| Compound | Symmetry | Method | Remark | Result | observed |
|---|---|---|---|---|---|
| B2 ScAl | Pm-3m | revPBE | - | formation energy -0.44 eV atom⁻¹ | - |
| bismuth molybdenum oxide Bi2Mo3O12 | P21/c | rVV10 | it relaxed far from the starting structure | atomic volume 14.8 Å3/atom | volume 14.13 Å³/atom (296 K, diffraction) |
| Li3N | P6/mmm | revPBE+D3 | - | formation energy -0.50 eV atom⁻¹ | formation enthalpy -165 kJ/mol, or -0.427 eV/atom (298 K, Kubaschewski thermochemical tables) |
| cubic Laves phase LaAl2 | Fd-3m | PBE+D3 | - | formation energy -0.50 eV atom⁻¹ | formation enthalpy -150.7 kJ/mol, or -0.5206 eV/atom |